How well do first-principles methods describe C16H18Cu4I4N6 (P-1)?

### Volume
| source | value | notes |
|---|---|---|
| r2SCAN+rVV10 | 12.29 Å³/atom | calculated |
| experiment | 12.90 Å³/atom | 223 K, diffraction |